NaGaSn2S6 in I-42d; HSE06 hybrid DFT; calculated VBM–CBM gap 3.22 eV
L12 Ir3Nb; r2SCAN meta-GGA; mean atomic volume 14.8 Å³/atom [measured: volume 14.75 Å³/atom (diffraction)]